{"formula": "MnNi", "sg": "Pnma", "xc": "r²SCAN", "volume [Å3/atom]": 11.9, "experiment": "MnNi (P4/mmm): volume 11.89 Å³/atom (diffraction)"}
{"formula": "Hf2Ni2SnGe", "sg": "P-4m2", "xc": "r2SCAN+rVV10", "magnetic moment per atom [μB/atom]": 0.00}
{"formula": "PoO2", "sg": "Fm-3m", "xc": "r2SCAN0", "calculated VBM–CBM gap [eV]": 3.54}
{"formula": "Ir2Ga2Ge", "sg": "Pbcn", "xc": "r²SCAN", "formation energy from the elements [eV per atom]": -0.43}